Simulation summary

compound  space group  observed  functional  result
PtAu2Zn4  Cmmm  -  r2SCAN  interband imaginary permittivity ε″ at 3 eV 7.6; interband imaginary permittivity ε″ at 5 eV 5.1
CuZnGe2O6  C2/c  -  r2SCAN+U  magnitude of C_Q(Zn) 9.13 MHz; Zn NQR frequency ν_NQR (highest line) 2.56 MHz; EFG V_zz (Ge) -8.82 ×10²¹ V/m²; EFG asymmetry parameter η at the Ge site 0.35; magnitude of C_Q(Ge) 41.8 MHz; Ge NQR frequency ν_NQR (highest line) 6.90 MHz
C14H28Co3N6O20P4  P-1  -  HSE06  calculated smallest valence-to-conduction band separation at the same k-point 4.41 eV
C38H30Cl2O2P2Ru  P-1  -  r2SCAN + SOC  SOC-induced valence-band spin splitting 0.00 meV; spin-splitting coefficient α_VB 0.00 eV Å; energy separation of the spin-split conduction bands 0.00 meV; linear spin-splitting coefficient of the conduction band 0.00 eV Å
Ag2ZnSiTe4  I-4  -  r2SCAN+rVV10  hole eff. mass (ab plane) 0.57 m₀; hole mass parallel to the c-axis 0.36 m₀
KCN  Cc  KCN (Fm-3m): density 1.5 g/cm³ (298 K); KCN (cubic, Fm-3m): bulk modulus 14.3 GPa (single crystal, 298 K, derived from single-crystal elastic constants)  r2SCAN  shear modulus G 4.0 GPa; E 11.0 GPa; Poisson ratio (ν) 0.39; calculated density 1.60 g cm⁻³; bulk modulus of elasticity 16.0 GPa; universal anisotropy factor A_U 14
Tl3CoCl5  I4/mcm  -  r2SCAN+U+rVV10 shifted to the HSE06 gap  ordinary-ray index of refraction at a wavelength of 589 nm 2.11; index of refraction for c-polarized light (589 nm) 2.07
Y8CSe3S3  R-3m  -  r2SCAN  mean atoms-in-molecules (AIM) charge on Y 1.60 e; mean atoms-in-molecules (AIM) charge on C -2.46 e; mean atoms-in-molecules (AIM) charge on Se -1.64 e; mean atoms-in-molecules (AIM) charge on S -1.82 e
Ba3CaLa2Cu6O13  Cm  -  r2SCAN  m_h* along b 0.36 m₀; m*_h,a 0.38 m₀
KCaSiO3(OH)  P21  -  r2SCAN  splitting of the top two valence bands 0.00 eV
MnAlF5  C2/c  -  HSE06  calculated bandgap 6.17 eV
CoC34O4  R-3m  -  r2SCAN+rVV10  splitting of the top two valence bands 0.02 eV
La4ScAg5  P4/mmm  -  r2SCAN  optical dielectric constant (real part, 633 nm) -3.8; imaginary dielectric function ε_2(633 nm) 10
švenekite (CaH4As2O8)  -  -  r2SCAN  elastic modulus c11 93.5 GPa; elastic modulus c12 27.8 GPa; elastic modulus c13 40.1 GPa; elastic modulus c22 72.0 GPa; elastic modulus c23 29.5 GPa; elastic modulus c33 73.2 GPa
AuGeSi  Pmm2  -  r2SCAN  Fermi-level DOS projected onto Au 5d orbitals (per eV per Au atom) 0.051; Fermi-level DOS projected onto Ge 4s orbitals (per eV per Ge atom) 0.023; Fermi-level DOS projected onto Ge 4p orbitals (per eV per Ge atom) 0.18; Fermi-level DOS projected onto Si 3p orbitals (per eV per Si atom) 0.17
cubic NbN  -  C11 608 GPa (295 K, neutron scattering), C12 134 GPa (295 K, neutron scattering), C44 117 GPa (295 K, neutron scattering)  r2SCAN  elastic modulus c11 703 GPa; elastic modulus c12 137 GPa; elastic modulus c44 73.7 GPa